C16H8Cl3Cu2N4S4Se4 (P-1): calculated and measured properties

Volume: calculated: r²SCAN+rVV10 14.24 Å³/atom | expt.: 14.61 Å³/atom (293 K, diffraction); 14.44 Å³/atom (120 K, diffraction)